At the LDA level, hexagonal boron arsenide (P63/mmc) (biaxially strained by +1.5% in the (0001) plane) (remark: without LO-TO splitting) shows an ω_max(Γ) of 799 cm-1. As measured, unstrained BAs (zinc blende, F-43m) has a highest zone-centre phonon of 698 cm⁻¹ (single crystal, 294 K, Raman spectroscopy). At the PBE level, monoclinic zirconium germanate (P2/c) shows an enthalpy of formation of -2.40 eV/atom. According to PBE, orthorhombic tantala (Pmmn) (uniaxial strain ε = +0.75% along [010]) has a unit-cell parameter a of 3.855 Å, a b of 13.22 Å, a lattice constant c of 3.900 Å, a mass per unit volume of 7.380 g cm⁻³, a nearest-neighbor distance averaged over all atoms of 1.929 Å and a minimum first-shell distance around Ta of 1.894 Å. In the lab, unstrained Ta2O5 (rhombic) shows a density of 8.2 g/cm³. According to PBEsol, tetragonal stannic oxide (P42/mnm) (at the lattice parameters of TiO2) has a wavenumber of the lowest-lying optical phonon at the Brillouin zone centre (negative if imaginary) of -176.5 cm-1, a mean high-frequency relative permittivity of 3.823, a mean long-wavelength refractive index of 1.955 and a double refraction (ne − no) of 0.048. Measurements on unstrained SnO2 (cassiterite (rutile), P42/mnm) find a size of the birefringence of 0.097 (at 589 nm). Measurements on unstrained SnO2 (rutile, P42/mnm) find an electronic permittivity of 3.9. Measurements on unstrained SnO2 (tetragonal, P42/mnm) find a refractive index of 1.997 (293 K). According to PET-MAD-S 1.6 (machine-learned potential), cubic SnAuSc2 (F-43m) has an enthalpy of formation of -0.25 eV/atom. At the r2SCAN level, tetragonal Ni4LuP2 (P42/mnm) (biaxially strained by -0.75% in the (100) plane) shows a V/N of 12.3 Å3/atom. At the PBE level, tetragonal Ni2LaGe2 (I4/mmm) shows a unit-cell parameter a of 4.216 Å, a lattice constant c of 9.924 Å, a mass per unit volume of 7.561 g cm⁻³ and a nearest-neighbor distance averaged over all atoms of 2.570 Å. When it is measured, a = 4.186, c = 9.904 Å (ThCr2Si2-type body-centred tetragonal, 300 K, powder XRD). According to LDA, rhombohedral Cu5Ni2 (R-3m) (biaxially strained by -2.4% in the (0001) plane) has a N(E) within ~0.2 eV of EF of 0.494 states/eV per atom, a strain energy of 17.15 meV per atom and a ⟨σ∥⟩ (tension positive) of -11.30 GPa.